compound & space group & theory & result & lab value \\
\hline
ThTe$_2$BrCl & P$\bar{1}$, no. 2 & r2SCAN+D4 & ΔH$_f$ -1.6 eV per atom & - \\
Ti$_6$RuPb$_2$ & P$\bar{6}$2m, no. 189 & DFT (r2SCAN) & computed VBM–CBM gap 0.0 eV & - \\
ZrCo$_2$B$_2$ & I4/mmm, no. 139 & DFT (PBE) & ΔH$_f$ -0.7 eV per atom & - \\
ilmenite-type CaSnO$_3$ & - & DFT (r2SCAN) & volume per atom 13 Å³ per atom & volume = 13.29 Å³/atom (diffraction) \\
HgGa$_2$Te$_2$Br$_4$ & P2/m, no. 10 & r2SCAN+rVV10 & ΔH$_f$ -0.6 eV per atom & - \\
Mo3Zn & Pm-3n & PBEsol with the coupling to phonons & electronic specific heat coefficient γ 11.25 mJ/(mol K²) & - \\
Cs2InAlF6 & Fm-3m & the Bethe-Salpeter equation (on r2SCAN's bands) & total oscillator strength f$_{tot}$ of the first bright exciton 13.42 per nm³; energy of the lowest singlet exciton relative to the lowest triplet 1863.4 meV; oscillator strength f of the lowest-energy bright exciton, maximized over light polarization 13.4 per nm³; E$_b$^BSE (lowest singlet exciton) 1.438 eV; energy of the first bright exciton relative to the lowest singlet exciton 0.000 meV; energy spacing from the lowest singlet exciton (S$_1$) to the first nondark one 0.000 meV & - \\
NaVN2 & R-3m & hybrid DFT (HSE06) & computed VBM–CBM gap 0.3 eV & - \\
Hf$_5$CSb$_3$ & P6$_3$/mcm, no. 193 & r2SCAN+rVV10 & net spin moment 0.0 μB per atom & - \\
quartz-type GaPO$_4$ & - & at 0 K, r2SCAN & maximum clamped Pockels coefficient r^S 0.70 pm/V; clamped n³r along the optimal direction 2.9 pm/V; largest clamped electro-optic figure of merit n³r/ε with ε along the field 0.52 pm/V & - \\
CaTiOF$_4$ & C2/c, no. 15 & DFT (r2SCAN) & theoretical density 3.06 g/cm³; cohesive energy (E$_{coh}$) 5.71 eV per atom & - \\
Cd(SCN)$_2$ & C2/m, no. 12 & r2SCAN+D4 & net spin moment 0.0 μB per atom & - \\